Computed values

DFT-r2SCAN run on Ni2PdSb3Te (space group P3m1) finished: atomic volume = 20 Å³/atom
r2SCAN+rVV10 run on half-Heusler ZrNiSn finished: atomic volume = 19 Å³/atom [lab value: volume 19.04 Å³/atom (diffraction)]
r2SCAN+rVV10 run on KAg2AcCl6 (space group P-1) finished: atomic volume = 24 Å³/atom
DFT-r2SCAN run on o-MAX TiMo₂AlC₂ finished: atomic volume = 12 Å³/atom